Compound & Symmetry & System & Theory & Remark & Result & experimental value \\
\hline
triclinic MnBiAsO5 & P-1, No. 2 & Cr replacing Mn (CrMn), site fraction 1/4 & GW (G0W0@r²SCAN) & - & calculated energy separation between the highest filled and lowest empty states 1.488 eV & - \\
Hf2CN & P4/nmm & (100) surface, 9.7 Å film & PET-OMAD-S (machine-learned potential) & - & surface energy γ 3.33 J m-2 & - \\
tetragonal CaMnAsH & P4/nmm, No. 129 & - & DFT-PBEsol & without LO-TO splitting & top zone-centre optical mode 1025 1/cm & - \\
triclinic nickel tantalum fluoride NiTa2F12 & P-1, No. 2 & atomically thin sheet, 2 monolayers & HSE03 & - & valence band maximum below the vacuum level 10.14 eV & - \\
Zr6MnPb2 & P-62m & - & DFT-HSE06 & - & calculated VBM–CBM gap 0.00 eV & - \\
rhombohedral CrCl3 & R-3 & - & DFT-HSE06 & - & calculated VBM–CBM gap 3.60 eV & optical gap = 1.76 eV (single crystal, low-temperature absorbance) \\
triclinic magnesium cadmium zinc selenide Mg2CdZn2Se5 & P1, No. 1 & neutral missing Se atom (VSe) (next to 4 Mg), 30-atom supercell & DFT-PBEsol & - & average outward displacement of the defect's nearest neighbors -0.290 Å; largest displacement of a host atom 0.331 Å & - \\
tetragonal Pt-Ni-Cu compound PtNiCu2 & I-4m2, No. 119 & Co replacing Cu (CoCu) (site 1 of 2), 25% Co substitution & DFT-PBEsol & - & cell parameter a 3.639 Å; lattice constant c 7.249 Å; average distance from the impurity site to the 12 nearest atoms 2.568 Å; per-atom volume change ΔV/V0 -0.802 % & - \\
zinc-blende AlAs & F-43m & (110) surface, 6.0 Å film & DFT-PBEsol & - & surface energy γ 0.86 J m-2 & - \\
rhombohedral nickel lead fluoride NiPbF6 & R-3, No. 148 & (10-10) surface plane, film 6.0 angstroms in thickness & DFT-PBEsol & - & total magnetic moment per atom 0.25 μB per atom & - \\
hexagonal Rh-Al compound Rh2Al5 & P6_3/mmc, No. 194 & - & vdW-DF2 & - & mean density of states in a window of roughly ±0.4 eV centred on EF 0.181 states/eV per atom & - \\
orthorhombic Ca2CdPAs & Cmc2_1, No. 36 & - & DFT-r2SCAN & - & bulk elastic modulus 51 GPa & - \\
monoclinic AlB5N6 & C2, No. 5 & Ga replacing B (GaB) (site 2 of 3), site fraction 1/20 & DFT-HSE06 & doubtful: the cell isn't fully relaxed & calculated largest gap near EF 4.807 eV; calculated energy separation between the highest filled and lowest empty states 4.807 eV & - \\
tetragonal Mg5Se4Te & I-4m2, No. 119 & - & DFT-PBEsol & - & stiffness matrix element C13 40.09 GPa; stiffness matrix element C33 53.82 GPa; stiffness matrix element C44 20.09 GPa; Poisson's ratio (Voigt–Reuss–Hill average) 0.360; longitudinal wave speed cL in a polycrystal 4.334 km/s; speed of sound (shear waves, polycrystal) 2.029 km/s & - \\
trigonal Sc-Ir-Co compound Sc3Ir2Co & P-3m1, No. 164 & Zr replacing Sc (ZrSc) (next to 1 Co and 7 Ir), 5.56% Zr substitution & DFT-r2SCAN & doubtful: the average over energy may be far from the value at the Fermi level itself, and can even change the other way & DOS spin polarization near EF 23.25 % & - \\
V-Co compound VCo3 & - & (0001)-oriented film, ~14 Å thick & DFT-PBEsol & doubtful & vacuum work function 5.15 eV & - \\